First-principles data

## Hf7 N1 in R3̄
r2SCAN meta-GGA results
total magnetic moment per atom: 0.0 μB per atom

## chalcophanite (ZnMn₃O₇·3H₂O)
r²SCAN+U+rVV10 results
remark: the magnetic order is undecided
total magnetic moment per atom: 0.5 μB per atom

## Bi2 Sb2 Se3 Te3 in R3m
r²SCAN+rVV10 results
total magnetic moment per atom: 0.0 μB per atom

## Ge1 Si1 Zr3 (221) surface in Cmmm
r2SCAN meta-GGA results
WF: 4.0 eV

## Cd11 Ir1 Te16 Zn4 in I4̄2m
r²SCAN+rVV10 results
shear elastic modulus: 16 GPa
Young's modulus (Y): 43 GPa

## thortveitite (Sc2Si2O7) in C2/m, face: (0 1 0)
r2SCAN meta-GGA results
surface energy weighted by Wulff facet area fractions: 1.20 J m⁻²
surface area fraction of the dominant form on the equilibrium crystal shape: 46 %
degree of flatness of the equilibrium particle shape: 1.34
elongation of the Wulff shape: 1.117
sphericity of the equilibrium crystal shape: 0.89
5 nm particle formation energy: -3.325 eV/atom

## Ba4 Mn3 O10 in Cmce
r2SCAN meta-GGA results
total magnetic moment per atom: 0.0 μB per atom

## LaPtSn in P-62m
r2SCAN meta-GGA results
average formation energy E_f for a vacancy set: 1.18 eV

## Ag2 Ba1 Ge1 S4 (001) surface in I4̄2m
r2SCAN meta-GGA results
remark: on (001), next to Ag and S
r2SCAN activation energy for dissociation of adsorbed H₂: 1.35 eV
r²SCAN barrier height E_b for dissociative chemisorption of gaseous H₂: 1.258 eV
H₂ dissociated-state energy with the fragments next to each other (r2SCAN meta-GGA): 1.23 eV
r2SCAN transition-state energy for H₂ dissociation: 1.26 eV

## Pt1 Sc2 Si3 (111) surface in Fmmm
RPA, on RPBE's structures results
RPA adsorption energy of CO: -0.61 eV

## Bi1 In7 Mg16 N32 P8 in Cm
r²SCANh results
formation energy: -0.8 eV/atom

## Ca1 Mn1 O6 Zr2 (101̄1) surface in R3, on: cation
r²SCAN+U results
remark: with the H2O split
adsorption energy E_ads of H₂O on a surface metal or metalloid cation: -2.20 eV

## Be7 Cd8 Ge16 P32 Sn1 in I4̄
HSEsol results
total magnetic moment per atom: 0.0 μB per atom

## AgC2S2O6F6 in P-1
HSE06 hybrid DFT results
calculated energy band gap: 2.2 eV

## alpha-CaAlF5 in C2/c
a hybrid's calculation of manganese's light (HSE06 ΔSCF on r²SCAN+U's structure, scaled to measurement) results
Mn²⁺ emission energy: 2.438 eV

## As2Te2S in R-3m, Ge on As's site
the study of a defect in HSE06 (with r²SCAN+rVV10's lattice and size correction) results
donor level below the CBM (HSE06): 0.57 eV
acceptor transition level of the defect above the valence band maximum (HSE06): 0.43 eV
HSE06 ionization energy of the deepest defect level, measured from the nearer band edge: 0.43 eV

## Br4 Rb1 Tm1 in C2/c
r²SCAN+rVV10 results
remark: 4f levels left out
calculated energy band gap: 4.5 eV

## Ag2 Al2 S3 Se1 in C2
HSE06 hybrid DFT results
calculated direct gap E_g^dir: 2.95 eV

## AlSiCN in Pmc21
r2SCAN meta-GGA results
volume per atom: 10 A^3/atom

## Ge2 Ho2 Rh1 (201̄) surface in C2/m
r2SCAN meta-GGA results
WF: 3.0 eV

## SbTeSe4 in P-1
r²SCAN+rVV10 results
formation energy: 0.0 eV/atom

## zinc tungsten oxide in P2/c
HSE06 hybrid DFT results
total magnetic moment per atom: 0.0 μB per atom

## Ag4 Te4 Tl5 in C2/m
r²SCAN+rVV10 results
formation energy: -0.2 eV/atom

## BaNi5Ge3 in Cmcm
r2SCAN meta-GGA results
total magnetic moment per atom: 0.0 μB per atom

## Bi3 Nb1 O28 Y12 (101) surface in C2/m
r2SCAN meta-GGA results
surface energy per unit area: 0.9 J m⁻²

## B6As in R-3m
r²SCAN+rVV10 results
calculated direct gap E_g^dir: 2.95 eV
observed: B6As (R-3m): smallest direct gap = 3.46 eV (film, room-temperature spectroscopic ellipsometry)

## Sr2Sc2Ge2O in I4/mmm, (001) surface
r2SCAN meta-GGA results
WF: 2.2 eV

## Co2InSn in Fm-3m
r2SCAN meta-GGA results
maximum on-site magnetic moment: 0.98 Bohr magnetons
volume magnetization μ_0M: 0.32 T
magnitude of the spin polarisation P at the Fermi energy: 3 %
ferromagnetic stabilization energy relative to the lowest competing magnetic order: 59 meV per magnetic atom

## Ba1 P2 Rh2 in I4/mmm
r2SCAN meta-GGA results
volume per atom: 20 A^3/atom

## In2 Si1 Te6 in C2/c
r2SCAN meta-GGA results
formation energy: -0.2 eV/atom

## Ba2 Cu1 Zn1 in P6₃/mmc
r²SCAN+rVV10 results
crystallographic density D_x: 4.54 g/cm^3
energy relative to competing phases: 15 meV per atom
atomization energy per atom: 2.66 eV/atom
DOS at E_F: 0.89 per eV per atom

## As1 Te2 Tl1 in R3m
r²SCAN+rVV10 results
volume per atom: 30 A^3/atom